First-principles data

Compound; Space group; System; measured; Theory; Result
In4BAs3Sb2; Cm, #8; -; -; DFT-HSE06; calculated lowest direct bandgap 0.231 eV
MgGeO3 (magnesium metagermanate); P21/m, #11; under uniaxial strain of -1.5% in the [010] direction; unstrained MgGeO3 (Pbca): optical gap = 5.68 eV (polycrystal, 295 K, diffuse reflectance); SCAN0; calculated Eg 6.35 eV